## Al2 Ga1 In1 N8 Sc4 in Cmmm
HSE06 results
calculated band gap: 2.01 eV

## BST50 in Amm2, +1.5% [010] uniaxial strain
PBE results
calculated minimum vertical band gap: 2.128 eV
experiment: BaSrTi2O6 (alloy, Pm-3m): smallest direct gap 3.96 eV (film, optical transmittance)

## In1 La1 Li2 in Fm-3m
SCAN results
near-Fermi-level density of states (DOS, window half-width ≈ 0.2 eV): 0.248 states/eV per atom
average v$_{F}$: 4.114 10⁵ m/s

## NiFePBr, sheet, +1.6% uniaxial strain in its plane, at right angles to a shortest lattice vector
r2SCAN results
remark: doubtful
workfunction: 4.87 eV

## O8 Sc2 Ta1 V1 in I-4
r2SCAN results
CBM effective mass: 3.42 mₑ

## LaAgHf2O6 in P4/mmm
MACE-MPA-0 (machine-learned potential) results
C$_{44}$: 63.84 GPa
VRH Poisson's ratio: 0.316
longitudinal wave velocity of the polycrystalline aggregate: 5.804 km s⁻¹
transverse sound velocity v$_{t}$ of the polycrystalline aggregate: 3.008 km s⁻¹
Debye temperature from elastic constants: 417.3 K

## hafnium mononitride in Fm-3m, in the TiN lattice
PBEsol results
B$_{0}$: 637 GPa
experiment: unstrained HfN (rock salt, Fm-3m): bulk modulus 306 GPa

## Ge1 O4 Si1 in P2$_{1}$, biaxial ε$_{∥}$ = -0.75%, (001) plane
PBE results
volume: 15.3 Å³ per atom

## Au4Ga4S3Se5 in P3m1
PBE+D3(BJ) results
formation enthalpy: -0.09 eV/atom

## zinc blende ZnSe in F-43m
LDA results
volume: 21.5 Å³ per atom
experiment: volume 22.55 Å³/atom (diffraction)

## Hf2SSe3 in C2
MACE-MPA-0 (machine-learned potential) results
B$_{0}$: 10 GPa

## sulphur in P3$_{1}$21
PET-MAD-S 1.6+D3(BJ) (machine-learned potential) results
volume: 24.9 Å³ per atom
experiment: S (Fddd): volume 25.52 Å³/atom (diffraction)

## trinickel aluminide in Pm-3m, in the Pt$_{3}$Al lattice
LDA results
near-Fermi-level density of states (DOS, window half-width ≈ 0.2 eV): 1.241 states/eV per atom
average v$_{F}$: 1.876 10⁵ m/s
spin polarisation of the electronic states near the Fermi level: -51.93 %
maximum atom-resolved spin moment: 0.271 μ_B
experiment: unstrained Ni3Al (cubic Cu3Au type (L1_2), Pm-3m): ordered moment 0.075 μB (for Ni, magnetisation)

## GaIn3N4 in P-43m
PET-OMat-S (machine-learned potential) results
Hill shear modulus: 65.67 GPa
aggregate Young's modulus Y (VRH): 168.3 GPa
C$_{11}$: 181.2 GPa
C$_{12}$: 101.9 GPa
C$_{44}$: 92.04 GPa
VRH Poisson's ratio: 0.281

## Cd1 Ga1 Os2 Zn4 in R-3m
PBE results
formation enthalpy: 0.33 eV/atom

## sodium bismuth sulfide in R-3m, biaxial ε$_{∥}$ = -0.8%, (0001) plane
PET-MAD-S 1.6 (machine-learned potential) results
energy relative to the unstrained structure: 0.927 meV/atom
avg. in-plane stress (+ = tension): -0.780 GPa

## Pb2 S1 Se1 in P4/mmm, biaxial ε$_{∥}$ = -2.4%, (110) plane
PBEsol+SOC results
energy relative to the unstrained structure: 16.72 meV/atom
avg. in-plane stress (+ = tension): -4.396 GPa

## Bi1 Nb1 Se4 in P2/m
LDA results
near-Fermi-level density of states (DOS, window half-width ≈ 0.2 eV): 0.203 states/eV per atom

## IrCu in P4/mmm
PET-OMat-S (machine-learned potential) results
B$_{0}$: 217 GPa

## Ga6 La1 in P4/nbm
MACE-MPA-0 (machine-learned potential) results
formation enthalpy: -0.38 eV/atom

## Si2 Ti1 Zr1 in Pmc2$_{1}$, +0.5% [001] uniaxial strain
PET-OMAD-S (machine-learned potential) results
energy relative to the unstrained structure: 0.215 meV/atom
stress along the uniaxial loading direction (positive for tension): 0.807 GPa

## Se5 Ta1 V1 in I4mm, at 4.5 gigapascals
SevenNet-l3i5 (machine-learned potential) results
volume: 33.2 Å³ per atom

## Hf1 Sn1 Te4 in Imma
SCAN results
remark: doubtful: it includes the strain energy of another functional's geometry
formation enthalpy: -0.43 eV/atom

## Cu2 In1 O4 Sc1 in C2/m, biaxial ε$_{∥}$ = +2%, (010) plane
PBEsol results
calculated band gap: 0.98 eV

## Li3VTe3S in R3m
PBEsol results
lowest zone-centre optic mode frequency (negative when imaginary): 23.62 cm⁻¹

## Al1 La5 O9 in P3m1
PBEsol results
remark: doubtful
CBM effective mass: 0.89 mₑ

## Hf2 O6 Ti1 in I4/mmm, at 4 gigapascals
PBE results
calculated minimum vertical band gap: 1.573 eV

## Cr1 Mo7 N8 in Pmm2
MACE-MPA-0 (machine-learned potential) results
formation enthalpy: -0.41 eV/atom

## Hf1 O8 Sn1 Zn4 in P2/m
PBE results
volume: 12.1 Å³ per atom

## Al1 La1 O6 Sc1 Ti1 in R3
SevenNet-l3i5 (machine-learned potential) results
formation enthalpy: -3.14 eV/atom

## LuFeGe in Pnma
PBE results
maximum atom-resolved spin moment: 1.650 μ_B

## Ge2 Si1 Sn1 in P3m1, at 3 gigapascals
PBE results
volume: 24.5 Å³ per atom